Computed values

crystal & symmetry & case & expt. & method & remark & result \\
\hline
MoTa$_{3}$(100) slab & Pmma, No. 51 & 9.2-Å-thick slab & - & vdW-DF-cx & - & vacuum work function 4.4 eV \\
Cu2ZnSiSTe3 & Cm & As substituting for Te (site 1 of 2), 1 in 12 & - & GGA-PBEsol & - & substitution energy E$_{sub}$ 0.5 eV \\
Pb5CdS6 & P-3m1 & (10-10) surface, 10.7 Å film & - & HSE & - & calculated energy gap 1.4 eV \\
ordered Sr$_{0.375}$Ca$_{0.625}$ & Cmmm, No. 65 & hafnium-for-calcium substitution (site 2 of 3), on 1 of 20 sublattice sites & - & r²SCAN & - & substitution energy E$_{sub}$ 2.7 eV \\
AsCl$_{6}$LiNaRb & R3, No. 146 & - & - & GGA-PBEsol & - & average volume per atom 28 Å^3/atom \\
BiHSrZn(11$\bar{2}$0) slab & P3m1, No. 156 & 9.0-Å-thick slab & - & HSE12 & - & calculated direct gap E$_{g}$,dir 2.195 eV \\
chromium(III) iodide & P$\bar{3}$1m, No. 162 & neutral chromium monovacancy, 24-atom supercell, Cr-rich conditions & - & rVV10 & - & defect formation energy 2.6 eV \\
orthorhombic barium vanadium sulfide & - & - & a = 6.751, b = 11.485, c = 5.597 Å (orthorhombic, 100 K, synchrotron powder XRD, on the paper's own axes); BaVS3 (hexagonal, P63/mmc): density 4.28 g/cm³ (X-ray diffraction) & GGA-PBEsol & - & a 6.645 angstrom; unit-cell edge length b 11.40 angstrom; c 5.502 angstrom; crystallographic density D$_{x}$ 4.535 g/cm³; mean nearest-neighbour (NN) spacing 2.452 angstrom; smallest interatomic separation 2.200 angstrom \\
L12 titanium trialuminide & - & sodium-for-titanium substitution, on 1 of 8 sublattice sites & - & r²SCAN+SOC & - & near-Fermi-level density of states (DOS, window half-width ≈ 0.4 eV) 0.452 states/eV per atom \\
AuP$_{4}$Sn$_{5}$ & I4/mmm, No. 139 & - & - & HSE & - & near-Fermi-level density of states (DOS, window half-width ≈ 0.2 eV) 0.345 states/eV per atom \\
HgGa4Sb4Se & R3m & Ge substituting for Ga (site 4 of 4), 1 in 16 & - & GGA-PBEsol & - & substitution energy E$_{sub}$ 0.9 eV \\
Si5C3 & P3m1 & (11-20) surface, 6.3 Å film & - & HSE03 & - & EA 4.7 eV \\
zircon-type yttrium orthovanadate & - & - & - & LDA & doubtful: it includes the strain energy of another functional's geometry & formation energy per atom -3.4 eV atom⁻¹ \\
Au$_{2}$Pd$_{5}$Sb & C2/m, No. 12 & neutral interstitial oxygen atom, 32-atom supercell, referenced to the pure elements & - & r²SCAN & - & defect formation energy 0.7 eV \\
MgSe$_{3}$TeZn$_{3}$(11$\bar{2}$0) slab & P3m1, No. 156 & 8.2-Å-thick slab & - & r²SCAN & - & specific surface energy 0.3 J m⁻² \\
Al$_{2}$As$_{3}$In$_{4}$P$_{3}$ & Pmm2, No. 25 & neutral indium monovacancy (site 4 of 4), 24-atom simulation cell & - & r²SCAN & - & calculated maximum gap around the Fermi energy 0.347 eV; calculated energy gap between occupied and unoccupied states 0.000 eV \\